compound  space group  system  method  remark  result  experimental value
Cu2 Mg1 O4 Zn1  Pmm2, #25  -  rev-vdW-DF2  -  volume 11.0 A^3/atom  -
C5 Nb1 Si3 Ti1  P3m1, #156  -  MACE-MPA-0 (machine-learned potential)  -  C44 41.37 GPa; ν (Hill average) 0.330; vL (polycrystal) 8.429 km/s; polycrystalline transverse sound velocity 4.244 km/s; elastic Debye temperature θD 622.9 K  -
H1 K1 O3 S1  P-1, #2  -  TM  doubtful  directionally averaged hole effective mass (harmonic mean) 4.538 m0  -
NaCl-type BaO  -  -  AM05  -  Hill shear modulus 40.89 GPa; VRH-averaged elastic modulus E 103.7 GPa; C11 135.5 GPa; C12 44.27 GPa; C44 38.01 GPa  shear modulus = 36 GPa (cubic, single crystal, 298 K, Hill average from single-crystal moduli), C11 = 126 GPa, C12 = 48.1 GPa (single crystal, 293 K, ultrasonic), C44 = 33.7 GPa (experimental value quoted from Madelung's handbook)
C4H12Cl2PtS2  P21/c, #14  -  HSE06+D3  -  min. C–1NN distance 1.087 Å; longest C bond length in the first coordination shell 1.090 Å  -
Ag3 Au1 C4 N4 S4  P1, #1  -  DFT (PBEsol)  -  enthalpy of formation 0.27 eV/atom  -
C15 HfW2  Fd-3m  on the lattice of TaW2  DFT (PBEsol)  -  density of states within about 0.2 eV of the Fermi energy 0.410 states/eV per atom; Hill shear modulus 110.4 GPa; VRH-averaged elastic modulus E 293.1 GPa; C11 411.6 GPa; C12 220.3 GPa; C44 121.4 GPa  -
Pb2MgZnS4  Pm  -  DFT (r2SCAN)  -  volume 27.4 A^3/atom  -
Ni3 Pb4 Pt2  P3m1, #156  -  r2SCAN+rVV10  -  density of states within about 0.2 eV of the Fermi energy 0.486 states/eV per atom  -
C26H28N4O2  P21/c  -  HSE06+D3(BJ)  doubtful: the cell isn't fully relaxed  calculated electronic band gap 2.75 eV  -
MgCdSe2  P-4m2  -  DFT (r2SCAN)  -  K0 51 GPa  -
Hg3 Se2 Sn1 Te2  P4mm, #99  -  PET-OMat-S (machine-learned potential)  doubtful: it relaxed to a cell whose proportions differ from the given one's by over 8%  enthalpy of formation -0.13 eV/atom  -